fluorite-type MgF2; revTPSS; cell volume per atom: 10 Å3/atom [experimental value: MgF2 (P42/mnm): volume 10.87 Å³/atom (diffraction)]
In2PAs (P-4m2), +1% biaxial strain in the (100) plane; PET-OMat-S (machine-learned potential); cell volume per atom: 28 Å3/atom